Hf2CSn MAX phase (space group P63/mmc) | GGA-PBE | lowest ω_opt(Γ) (< 0 if imaginary): 51.00 cm^-1
Co1 Ge2 Si2 Ta1 (space group R3m) | MACE-MPA-0 (machine-learned potential) (remark: without LO-TO splitting) | maximum zone-center phonon frequency (no LO-TO splitting): 409 cm^-1
nickelous chloride, two-dimensional crystal, biaxial in-plane strain ε = -1.2% | HSE06 hybrid DFT | net spin moment: 0.67 Bohr magnetons per atom
barium calcium tungsten oxide (space group I4/m) | DFT-LDA | calculated Eg: 2.89 eV [measured: optical gap = 3.6 eV (at room temperature, from the onset of optical absorption)]
zirconium orthogermanate (space group Pmn21) | RPBE | effective mass of electrons: 0.38 m_0
wurtzite zinc monosulfide | GGA-PBEsol | lowest ω_opt(Γ) (< 0 if imaginary): 68.45 cm^-1 | ε∞ (isotropic average): 6.014 [measured: ZnS (F-43m): electronic permittivity = 5.13]
FeCo9 (space group P-6m2) | GGA-PBE | cell length a: 2.490 Å | cell length c: 20.29 Å | calculated density: 8.939 g/cc | ⟨dNN⟩: 2.470 Å
Bi1 Cu1 O1 Se1 (space group P4/nmm), -1.6% [100] uniaxial strain | GGA-PBE | cell length c: 9.160 Å | calculated density: 8.640 g/cc | ⟨dNN⟩: 2.427 Å | shortest Se nearest-neighbour distance: 2.519 Å | maximum first-shell bond length around selenium: 2.533 Å [measured: unstrained Bi1 Cu1 O1 Se1 (P4/nmm): density = 8.9 g/cm³ (298 K, theoretical density from unit cell); unstrained Bi1 Cu1 O1 Se1 (ZrCuSiAs type, P4/nmm): a = 3.927, c = 8.929 Å]
Ba1 O9 Sn3 Sr2 (space group P4/mmm) | vdW-DF-cx (remark: doubtful) | orientationally averaged effective hole mass (harmonic average): 1.084 m_0
C1 N3 Ti4 (space group R-3m), ε_biax = -3% in the (0001) plane | GGA-PBEsol | out-of-plane strain ε⊥ for the (0001) orientation: 1.896 %
aluminum orthotantalate (space group Cmmm) | MACE-MPA-0 (machine-learned potential) | V/N: 10.6 A^3/atom [measured: AlTaO4 (C2/m): volume = 11.73 Å³/atom (diffraction)]
zinc-blende GaP (space group F-43m), -1% biaxial strain in the (110) plane | GW (G0W0 from PBE) | calculated Eg: 1.94 eV [measured: unstrained GaP (F-43m): band gap = 2.2 eV (surface-barrier photoresponse)]
ordered W0.25Mo0.75SeTe (space group Imm2) | rev-vdW-DF2 (remark: doubtful: it includes the strain energy of another functional's geometry) | heat of formation: -0.40 eV atom⁻¹
ordered W0.5Mo0.5N (space group P-3m1), +1% [0001] uniaxial strain | GGA-PBEsol | V/N: 9.9 A^3/atom
orthorhombic nickel monogermanide (space group Pnma), +0.8% [100] uniaxial strain | GGA-PBEsol | density of states within about 0.2 eV of the Fermi energy: 0.272 states/eV per atom
dipotassium disilicate (space group I41/a), ε_biax = +2% in the (110) plane, all other strains zero | GGA-PBEsol | ⟨dNN⟩: 1.838 Å | shortest K nearest-neighbour distance: 2.604 Å | maximum first-shell bond length around potassium: 2.661 Å
rutile niobium(IV) oxide (space group P42/mnm) | GGA-PBE | bulk modulus B: 235 GPa [measured: NbO2 (distorted rutile (alpha), I41/a): bulk modulus = 230 GPa (powder, equation of state from x-ray diffraction)]
Bi1 Cu1 S3 Sr1 (space group Cmcm) | BLYP | lowest ω_opt(Γ) (< 0 if imaginary): 35.57 cm^-1
L10 AuCu (space group P4/mmm) | r2SCAN+rVV10 | heat of formation: -0.06 eV atom⁻¹ [measured: formation enthalpy = -18 kJ/mol (at 320 K, by liquid tin solution calorimetry)]
Co2 Ti1 W1 (space group P4/mmm), in the TiWRu2 lattice | GGA-PBE | density of states within about 0.2 eV of the Fermi energy: 1.006 states/eV per atom | average electron speed at the Fermi level: 2.645 10⁵ m/s | spin polarisation of the electronic states near the Fermi level: 18.03 % | maximum local spin moment: 0.829 μB
CuBePI (space group Pmm2), at 1 GPa | r2SCAN meta-GGA | cell length a: 3.587 Å | lattice constant b: 3.810 Å | cell length c: 5.950 Å | calculated density: 4.706 g/cc | ⟨dNN⟩: 2.251 Å | average distance from the Be site to its 2 nearest neighbors: 2.135 Å
Hf5 N6 Nb1 (space group P-3m1), ε_biax = -0.5% in the (0001) plane | r2SCAN meta-GGA | density of states within about 0.4 eV of the Fermi energy: 0.303 states/eV per atom | E(ε) − E(0): 1.031 meV atom⁻¹ | average in-plane stress (σxx + σyy)/2 (tensile > 0): -2.528 GPa
ordered Sn0.25Si0.25Ge0.5 (space group P3m1), ε_biax = +2% in the (0001) plane | DFT-LDA | out-of-plane strain ε⊥ for the (0001) orientation: -0.704 %
K2 O7 Zn6 (space group P42/mnm), ε_biax = -0.75% in the (100) plane | HSE06 hybrid DFT | calculated Eg: 2.51 eV
O8 Si3 Ti1 (space group C222) | GGA-PBEsol | V/N: 9.4 A^3/atom
ordered W0.5Mo0.5SSe (space group P-6m2) | GGA-PBE (remark: doubtful: it includes the strain energy of another functional's geometry) | heat of formation: -0.75 eV atom⁻¹
Ga1 Ge11 (space group Cm) | GGA-PBEsol | average distance from the Ge site to its 8 nearest neighbors: 2.817 Å
stannite Ag2ZnGeS4 | PW91 (remark: doubtful: it includes the strain energy of another functional's geometry) | heat of formation: -0.37 eV atom⁻¹ [measured: Ag2ZnGeS4 (phase not stated): formation enthalpy = -449.2 kJ/mol (298.15 K, from equilibrium with GeS, GeS2 and ZnS, extrapolated from about 500 K, EMF of galvanic cells)]
Bi1 Cr2 O6 Tl1 (space group Pmm2) | r2SCAN meta-GGA | calculated density: 7.870 g/cc | ⟨dNN⟩: 1.967 Å | cell length a: 3.589 Å | lattice constant b: 7.607 Å | cell length c: 4.740 Å | average distance from the Cr site to its 6 nearest neighbors: 2.083 Å
Mn1 Ni2 (space group I4/mmm) | MEAM (force field) (remark: not the ground state) | Hill shear modulus: 69.28 GPa | aggregate Young's modulus Y (VRH): 182.7 GPa | stiffness matrix element C11: 282.6 GPa | stiffness matrix element C12: 81.10 GPa | stiffness matrix element C13: 138.5 GPa | stiffness matrix element C33: 225.0 GPa
GeS, sheet, +1.2% biaxial strain in its plane | WC | orientationally averaged effective hole mass (harmonic average): 0.232 m_0
PbCdSe2 (space group P4/mmm), at 1.5 GPa | MACE-MPA-0 (machine-learned potential) | V/N: 26.1 A^3/atom